Computed values

We ran r2SCAN+rVV10 on Li5AgHg3Sb4 (P-4m2, no. 115) and found that its volume is 22.1 Å³ per atom.

We ran r2SCAN on TiNiH3 (Cmcm, no. 63) and found that its volume is 6.8 Å³ per atom.

When BNO4 (P2_12_12_1, no. 19) is calculated with r2SCAN+rVV10, the volume is 12.1 Å³ per atom.

We ran r2SCAN on Li7O3 (R-3, no. 148) and found that its volume is 8.7 Å³ per atom.

We ran r2SCAN+U+rVV10 on ZnMn2WO6 (R3) and found that its volume is 11.2 Å³ per atom.

Experimentally, P (Cmce) has a volume of 19.03 Å³/atom (293 K, diffraction). When phosphorus (C2/m, no. 12) is calculated with r2SCAN+rVV10, the volume is 17.8 Å³ per atom.

We ran r2SCAN+rVV10 on Te2S3 (P3_221, no. 154) and found that its volume is 27.6 Å³ per atom.

As measured, MnF2 (P42/mnm) has a volume of 13.10 Å³/atom (diffraction). When MnF2 (P-31m) is calculated with r2SCAN+U, the volume is 12.9 Å³ per atom.

When InGe (P21/m) is calculated with r2SCAN, the volume is 25.2 Å³ per atom.

When Au3SbSe4 (P2/c, no. 13) is calculated with r2SCAN+rVV10, the volume is 26.8 Å³ per atom.

When TiNb2O6 (P4_2/mnm, no. 136) is calculated with r2SCAN+U, the volume is 11.3 Å³ per atom.

In the lab, IrO2 (P42/mnm) shows a volume of 10.68 Å³/atom (diffraction). When IrO2 (P42/mnm) is calculated with r2SCAN+rVV10, the volume is 10.5 Å³ per atom.

We ran vdW-DF-cx on BaSbSeS2 (P2_1/c, no. 14) and found that its volume is 27.2 Å³ per atom.

We ran r2SCAN+rVV10 on Sc3InSe4 (P4/mmm, no. 123) and found that its volume is 25.5 Å³ per atom.

We ran r2SCAN on full-Heusler MnCo2As and found that its volume is 11.8 Å³ per atom.

We ran r2SCAN on CrAuAl2 (P-1, no. 2) and found that its volume is 15.9 Å³ per atom.

We ran r2SCAN+rVV10 on ScSbN (P4mm, no. 99) and found that its volume is 17.6 Å³ per atom.

When Sr2Zn2SiN4 (P2_1/c, no. 14) is calculated with r2SCAN, the volume is 17.8 Å³ per atom.

We ran r2SCAN+U on DyNiPtO4 (P2) and found that its volume is 12.6 Å³ per atom.

When Co3IrPt2 (P4/mmm, no. 123) is calculated with r2SCAN, the volume is 13.3 Å³ per atom.

We ran r2SCAN on YTi3N5 (P-1, no. 2) and found that its volume is 12.1 Å³ per atom.

We ran PBEsol on Sr7Ni2Pd15 (P-3m1) and found that its volume is 18.8 Å³ per atom.

When ordered Ge0.4Si0.6Se (P-1, no. 2) is calculated with r2SCAN+rVV10, the volume is 25.5 Å³ per atom.

When RuIr2O7 (P42/mmc) is calculated with r2SCAN+rVV10, the volume is 12.1 Å³ per atom.

We ran r2SCAN on NaC2O2 (P2_1/c, no. 14) and found that its volume is 12.1 Å³ per atom.

We ran r2SCAN on Y4Si3 (I-43d) (no spin) and found that its volume is 24.3 Å³ per atom.

In experiments on CoSe (P63/mmc), the volume is 15.12 Å³/atom (diffraction). We ran r2SCAN+rVV10 on tetragonal cobalt(II) selenide and found that its volume is 18.7 Å³ per atom.

When Zn2OTe (P1, no. 1) is calculated with r2SCAN+rVV10, the volume is 19.9 Å³ per atom.

When ZnGeO2 (Pna2_1, no. 33) is calculated with r2SCAN, the volume is 15.4 Å³ per atom.

We ran r2SCAN on Sr2Ga3Si4 (C2/m, no. 12) and found that its volume is 23.5 Å³ per atom.

When MnGaB (P2/c, no. 13) is calculated with r2SCAN, the volume is 11.7 Å³ per atom.

We ran r2SCANh on ZnCoO2 (Pna21) and found that its volume is 11.8 Å³ per atom.